Calculated properties

compound, space group, lab value, theory, result
Mn2Fe6O11, "P1, #1", -, r²SCAN+U, "computed smallest direct band-gap energy Eg,dir 0.92 eV"
K2FeO3, "Cmcm, #63", -, r²SCAN, "computed smallest direct band-gap energy Eg,dir 0.63 eV"
NaMnHO, I212121, -, HSE, "computed smallest direct band-gap energy Eg,dir 3.62 eV"
germanium disulphide, "P4_2/nmc, #137", "GeS2 (orthorhombic, Fdd2): density = 2.94 g/cm³ (single crystal)", HSEsol, "computed smallest direct band-gap energy Eg,dir 2.50 eV; crystallographic density Dx 3.36 g/cm^3; energy relative to the most stable decomposition products 40 meV/atom"
vanadium(IV) oxide(M1), -, "density = 4.65 g/cm³ (monoclinic, X-ray density)", HSE, "computed smallest direct band-gap energy Eg,dir 2.21 eV; crystallographic density Dx 4.65 g/cm^3"
RbU2O6, "Cmcm, #63", -, HSE, "computed smallest direct band-gap energy Eg,dir 2.93 eV"
barium metatantalate, "Pbam, #55", "BaTa2O6 (tetragonal, P4/mbm): band gap = 3.8 eV", HSE, "computed smallest direct band-gap energy Eg,dir 5.08 eV"
CuFeS2, P41212, "CuFeS2 (I-42d): smallest direct gap = 0.76 eV (film, spectroscopic ellipsometry)", r²SCAN, "computed smallest direct band-gap energy Eg,dir 0.57 eV"
WReF8, "P4/mmm, #123", -, HSE, "computed smallest direct band-gap energy Eg,dir 1.24 eV; crystallographic density Dx 6.49 g/cm^3"
InSnTe, "R-3m, #166", -, HSE, "computed smallest direct band-gap energy Eg,dir 0.33 eV"
Sr3N2(CN2)2, P-1, -, r²SCANh, "computed smallest direct band-gap energy Eg,dir 2.24 eV; crystallographic density Dx 3.51 g/cm^3"
Mn2TiO6, "P1, #1", -, r²SCAN+rVV10, "computed smallest direct band-gap energy Eg,dir 1.51 eV"